Calculated properties

strontium selenogallate (SrGa2Se4) in Cccm, orthorhombic; r2SCAN+rVV10; average electron effective mass: 0.37 m_e
RbMoO3(IO3) in Pna21; r²SCAN; EFG Vzz (Rb): 2.33 ×10²¹ V/m²; EFG asymmetry parameter η at the Rb site: 0.75; Rb quadrupolar coupling constant CQ (absolute value): 7.51 MHz; frequency of the uppermost Rb NQR line: 4.09 MHz; EFG Vzz (Mo): 7.95 ×10²¹ V/m²; EFG asymmetry parameter η at the Mo site: 0.36
TaPd4Au4 in I4/mmm, tetragonal; r²SCAN; Ta 5d orbital occupancy per atom: 3.7; mean energy of the filled tantalum 5d states measured from the Fermi level: -3.94 eV; Pd 4d orbital occupancy per atom: 9.3; mean energy of the filled palladium 4d states measured from the Fermi level: -3.33 eV; Au 5d orbital occupancy per atom: 9.7; mean energy of the filled gold 5d states measured from the Fermi level: -4.84 eV
Zr2CoIr2CuAl2 in P-4m2; r²SCAN; mean Bader atomic volume of zirconium: 12.3 Å3; mean Bader atomic volume of cobalt: 14.9 Å3; mean Bader atomic volume of iridium: 26.8 Å3; mean Bader atomic volume of copper: 14.7 Å3; mean Bader atomic volume of aluminum: 7.5 Å3
Cu(AsF6)2 in P-1; r2SCAN+U+rVV10; theoretical band gap: 3.03 eV
RbAs2Se4 in P-1, triclinic; r2SCAN+rVV10; valence-band separation Ev1 − Ev2: 0.29 eV
BaBr4 in P-1; HSE06; theoretical band gap: 2.97 eV
Hg3AsS4Cl in P6_3mc, hexagonal; HSE06; theoretical minimum direct band gap: 2.73 eV; theoretical E_gap with SO coupling: 2.34 eV; theoretical direct gap Eg,dir with spin-orbit coupling included: 2.72 eV [expt.: optical gap 2.41 eV (taken as an indirect gap, at room temperature, from a Tauc plot of absorption, on a single crystal)]